Computed values

| Formula | Symmetry | Case | Method | Remark | Result | experiment |
|---|---|---|---|---|---|---|
| SiGe (100) surface | Pmma | 7.8 Å film with H-terminated surfaces | vdW-DF-cx | - | VBM depth below vacuum 4.54 eV | - |
| Ca2ZrO4 | Pbam | - | PBEsol | without LO-TO splitting | maximum zone-center phonon frequency (no LO-TO splitting) 640 1/cm | - |
| HgZn3STe3 | Amm2 | - | PBEsol | - | lowest optical phonon frequency at Γ (imaginary shown as negative) 27.45 1/cm | - |
| Li2MnTeO6 | C2 | neutral Li interstitial, 30-atom cell, from the pure elements | r2SCAN | - | formation energy E_f -2.46 eV | - |
| MgCd2Zn2O5 | Cm | Fe substituting for Zn (site 2 of 2), 1 in 6 | PBEsol | doubtful: the moment doesn't fit the electron count, so bands are partly filled on this k-mesh | net spin magnetization integrated over the cell 4.815 Bohr magnetons; maximum local spin moment 3.600 Bohr magnetons | - |
| Si2GeSn | Fmm2 | (010) surface, 4.8 Å film, hydrogen-capped | EV93 | - | conduction band minimum below the vacuum level 3.31 eV | - |
| Hf2TiS4Se2 | C2/m | - | SevenNet-0+D3(BJ) (machine-learned potential) | - | volume per atom 21.0 A^3/atom | - |
| Fe4Co8In3Ga | Pm-3m | - | LDA | - | net spin moment 1.26 μB per atom | - |
| BaAu2GaAl (100) surface | P4/nmm | 6.9 Å thick | PBEsol | - | work function φ 3.34 eV | - |
| Sc2ZnSnN4 | Pm | - | TM | - | computed widest DOS gap near the Fermi level EF 0.877 eV; computed E_LUMO − E_HOMO 0.877 eV | - |
| monoclinic Gd2O3 | - | Ba_Gd (site 2 of 3), 1-in-12 replacement | HSE06 | - | computed widest DOS gap near the Fermi level EF 3.200 eV; computed E_LUMO − E_HOMO 1.824 eV; net spin magnetization integrated over the cell 76 Bohr magnetons; maximum local spin moment 6.936 Bohr magnetons | Gd2O3 (C2/m): optical gap = 5.1 eV (roughly, at an unstated temperature, by electron energy-loss spectroscopy, on a thinned polycrystal) |
| Sc5AlN6 (010) surface | Cmmm | 13.2 Å thick | r2SCAN | - | conduction band minimum below the vacuum level 2.90 eV | - |